Simulation summary

1. VF5 (P4/n, no. 85), at 3 GPa: HSE06+D3 volume 12.3 Å³/atom [expt.: VF5 (Pnma) at ambient pressure: volume 14.16 Å³/atom (diffraction)]
2. V2Ta Laves phase (Fd-3m, no. 227), -1% uniaxial deformation along [110]: r2SCAN+SOC volume 14.9 Å³/atom [expt.: unstrained V2Ta (Fd-3m): volume 15.29 Å³/atom (diffraction)]
3. SnBaTe2 (R-3m, no. 166): mBEEF formation energy -1.07 eV/atom
4. Al4ZrTiO10 (Amm2): r2SCAN+D3(BJ)-ATM volume 10.6 Å³/atom